Simulation summary

compound, space group, case, theory, remark, result, expt.
NaCdPO4, I-4, +3% biaxial strain in the (100) plane, LDA, -, strain energy per atom 5.622 meV per atom; mean in-plane stress σ∥ (positive = tensile) 2.016 GPa, -
Cu2ZnGa2Se5, "Cm, no. 8", -, MACE-MPA-0 (machine-learned potential), without LO-TO splitting, highest Γ-point phonon frequency 245 cm-1, -
BaSrCu4O6, C2/m, -, GGA-PBEsol, -, formation enthalpy -1.34 eV/atom, -
InAgSSe, "R-3m, no. 166", constrained to the YAgSSe lattice, N12, -, density of states within about 0.2 eV of the Fermi energy 0.287 states/eV per atom, -
chalcopyrite ZnSiAs2, -, -, RS-DDH, -, theoretical minimum direct band gap 1.649 eV, "smallest direct gap 2.12 eV (300 K, reflectance spectra)"
Pt2Mo-type VNi2, "Immm, no. 71", -0.8% biaxial strain parallel to (010), r²SCAN, -, volume 11.0 Å3/atom, unstrained VNi2 (Immm): volume 11.57 Å³/atom (diffraction)
Y3PdZn2, "P-3m1, no. 164", -, WC, -, density of states within about 0.2 eV of the Fermi energy 0.585 states/eV per atom, -
WAlO4, "C2/m, no. 12", "+1% biaxial strain parallel to (010), zero out-of-plane strain", r²SCAN, without LO-TO splitting, highest Γ-point phonon frequency 867 cm-1, -
MgDyAlPb2, "P3m1, no. 156", -, GGA-PBEsol, without LO-TO splitting, highest Γ-point phonon frequency 225 cm-1, -
InGaAlBSb4, "Pm, no. 6", -, HSE, doubtful: it includes the strain energy of another functional's geometry, mixing energy relative to InGaAl2Sb4 and InGaB2Sb4 in the Amm2 structure 39.18 meV per atom, -
La2Pd2GeAs, "P-6m2, no. 187", external pressure of 2 GPa, HSE, -, density of states within about 0.2 eV of the Fermi energy 0.463 states/eV per atom, -
AlGaNP, "P1, no. 1", +1.5% uniaxial strain parallel to [100], r²SCAN, -, unit cell dimension a 6.118 Å; b lattice parameter 6.032 Å; c-axis length 6.159 Å; mass density 3.824 g/cc; average nearest-neighbor distance ⟨dNN⟩ 2.051 Å; distance from phosphorus to the closest atom in its first coordination shell 2.248 Å, -